{"formula": "rhombohedral Hg4SeTe3", "sg": "R3m", "xc": "Stillinger-Weber (force field)", "remark": "without LO-TO splitting", "top zone-centre optical mode [cm⁻¹]": 202}
{"formula": "hexagonal TiO2", "sg": "P6_422", "xc": "PBEsol", "remark": "without LO-TO splitting", "top zone-centre optical mode [cm⁻¹]": 975, "expt.": "TiO2 (rutile, P42/mnm): highest zone-centre phonon 826 cm⁻¹ (single crystal, B2g mode)"}
{"formula": "A15 Nb3Si", "sg": "Pm-3n", "case": "at 8 GPa", "xc": "PBE", "mean density of states in a window of roughly ±0.2 eV centred on EF [states/eV per atom]": 1.274}
{"formula": "low-temperature argyrodite Ag8SnSe6", "case": "ε_biax = +3% in the (001) plane", "xc": "r2SCAN", "theoretical minimum vertical band gap [eV]": 0.330, "expt.": "unstrained Ag8SnSe6 (β', Pmn21): optical gap 0.83 eV (295 K, absorption edge)"}
{"formula": "cubic BaSrTi2O6", "sg": "Fm-3m", "case": "under 7.5 GPa pressure", "xc": "SevenNet-l3i5 (machine-learned potential)", "average volume per atom [Å³/atom]": 12.2}
{"formula": "AlB2-type YB2", "sg": "P6/mmm", "case": "ε_biax = -1% in the (0001) plane", "xc": "r2SCAN", "remark": "without LO-TO splitting", "top zone-centre optical mode [cm⁻¹]": 630}
{"formula": "tetragonal TaO2F", "sg": "P4/mmm", "case": "-2.4% [001] uniaxial strain", "xc": "PBE", "average volume per atom [Å³/atom]": 15.2}
{"formula": "monoclinic GaAlSe3", "sg": "C2/m", "xc": "PET-OMat-S (machine-learned potential)", "E_form [eV per atom]": -0.64}
{"formula": "WC-type NbN", "case": "ε_biax = -1.5% in the (0001) plane", "xc": "LAK", "mean density of states in a window of roughly ±0.2 eV centred on EF [states/eV per atom]": 0.066}
{"formula": "tetragonal Sr2FeVO6", "sg": "P4/mmm", "xc": "r2SCAN", "magnetic moment [Bohr magnetons per atom]": 0.39}
{"formula": "orthorhombic Ge2SeS", "sg": "Pmc2_1", "case": "ε_biax = +2.4% in the (001) plane", "xc": "rev-vdW-DF2", "E_strained − E_unstrained [meV/atom]": 7.041, "average in-plane stress (σxx + σyy)/2 (tensile > 0) [GPa]": 2.008}
{"formula": "trigonal Sn2ZnSe3", "sg": "P-3m1", "xc": "r2SCAN", "E_form [eV per atom]": -0.41}
{"formula": "tetragonal Ba2MnReSb4", "sg": "I-4m2", "xc": "PBE", "mean density of states in a window of roughly ±0.2 eV centred on EF [states/eV per atom]": 0.564, "spin polarization near the Fermi level [%]": -2.66, "highest spin magnetic moment among all atomic sites [μB]": 3.273}
{"formula": "tetragonal PdF2", "xc": "PBEsol", "E_form [eV per atom]": -1.04, "expt.": "formation enthalpy -495 kJ/mol (at 298 K, by solution calorimetry)"}
{"formula": "monoclinic RuPtNi2Ge4", "sg": "Pm", "case": "ε_biax = -0.75% in the (010) plane", "xc": "PBEsol", "mean density of states in a window of roughly ±0.2 eV centred on EF [states/eV per atom]": 0.393}
{"formula": "orthorhombic perovskite BaTiO3", "case": "ε_biax = -1.2% in the (001) plane", "xc": "rigid-ion Morse (force field)", "remark": "doubtful", "average volume per atom [Å³/atom]": 12.6, "expt.": "unstrained BaTiO3 (Amm2): volume 12.85 Å³/atom (diffraction)"}
{"formula": "BaSe", "sg": "Fm-3m", "case": "on the lattice of BaTe", "xc": "PBEsol", "polycrystalline Poisson's ratio ν (Hill average)": 0.153, "longitudinal wave speed cL in a polycrystal [km/s]": 2.915, "polycrystalline transverse sound velocity [km/s]": 1.867, "Debye temperature ΘD from the average sound velocity [K]": 175.9}
{"formula": "tetragonal Zr3TiO8", "sg": "I-42m", "case": "ε_biax = -0.75% in the (001) plane", "xc": "rigid-ion Morse (force field)", "E_strained − E_unstrained [meV/atom]": 2.495, "average in-plane stress (σxx + σyy)/2 (tensile > 0) [GPa]": -4.819}
{"formula": "hexagonal MoSeTe", "sg": "P6_3mc", "xc": "LDA", "electron effective mass m* [m₀]": 0.53}
{"formula": "hexagonal TaAs", "sg": "P6_3mc", "xc": "PBE", "mean density of states in a window of roughly ±0.2 eV centred on EF [states/eV per atom]": 0.771, "Fermi velocity averaged over the Fermi surface [10⁵ m/s]": 2.396, "total energy with respect to the I41md structure [meV/atom]": 771.4}
{"formula": "Hg7S5Se2", "sg": "R3m", "xc": "Stillinger-Weber (force field)", "remark": "without LO-TO splitting", "top zone-centre optical mode [cm⁻¹]": 345}
{"formula": "rhombohedral Zn3InGaO6", "sg": "R3m", "case": "+3.6% biaxial strain in (0001), no Poisson relaxation", "xc": "MACE-MPA-0+D3(BJ) (machine-learned potential)", "E_strained − E_unstrained [meV/atom]": 29.42, "average in-plane stress (σxx + σyy)/2 (tensile > 0) [GPa]": 10.00}
{"formula": "rhombohedral AlIn3O6", "sg": "R3", "case": "ε_biax = -1.6% in the (0001) plane", "xc": "PBE", "average volume per atom [Å³/atom]": 11.7}
{"formula": "rhombohedral Sc2PbSnO6", "sg": "R-3", "xc": "SevenNet-l3i5 (machine-learned potential)", "isotropic shear modulus μ (Hill approximation) [GPa]": 54.11, "Young's modulus (Voigt–Reuss–Hill average) [GPa]": 140.2, "elastic modulus C11 [GPa]": 204.6, "elastic modulus C12 [GPa]": 89.02, "elastic modulus C13 [GPa]": 62.94, "elastic modulus C33 [GPa]": 192.1}